NpSi<sub>3</sub> in P4/mmm, #123 by GAM → net magnetic moment 0.00 μB per atom
CrVB<sub>4</sub> in Pmma, #51 by r2SCAN+rVV10 → density of states within about 0.4 eV of the Fermi level 0.359 states/eV per atom, spin polarisation near the Fermi level 17.85 %, largest spin moment on one atom 2.066 μB
NaInGeS4 in I-4 by MACE-MPA-0+D3(BJ) (machine-learned potential) → bulk modulus 24 GPa
BiCu<sub>2</sub>LaO<sub>2</sub>S<sub>2</sub> in Cmm2, #35 by M05 → theoretical band gap 3.11 eV
AlCr<sub>2</sub>LuO<sub>6</sub> in R3, #146 by r2SCAN → volume 10.2 Å³ per atom
U₂RuGa₈ in P4/mmm, +2.4% [001] uniaxial strain by HSE06 (remark: not the ground state; doubtful) → volume 19.1 Å³ per atom [experimental value: unstrained U2RuGa8 (P4/mmm): volume = 18.53 Å³/atom (diffraction)]
ReNbZr₂S₈ in Imm2 by r2SCAN+D3(BJ) → formation energy -1.30 eV per atom
Ga<sub>7</sub>NP<sub>3</sub>As<sub>3</sub> in R3m, #160, at 4.5 gigapascals by GFN1-xTB (tight binding) → volume 20.4 Å³ per atom
IrNbPb<sub>2</sub>O<sub>6</sub> in Fm-3m, #225 by SevenNet-l3i5 (machine-learned potential) (remark: without LO-TO splitting) → highest zone-center phonon frequency 780 cm⁻¹
CoI<sub>3</sub> in C2/m, #12, uniaxially strained by -0.8% along [010] by r2SCAN+rVV10 → longest distance from I to its first shell of neighbours 2.593 Å, mean transverse strain 0.123 %
Ni<sub>5</sub>CoFeMn in Amm2, #38 by r2SCAN+rVV10 → formation energy -0.15 eV per atom
Al<sub>3</sub>Mn<sub>3</sub>SiGe<sub>2</sub> in Amm2, #38 by r2SCAN → energy relative to the Fmm2 order -0.020 meV/atom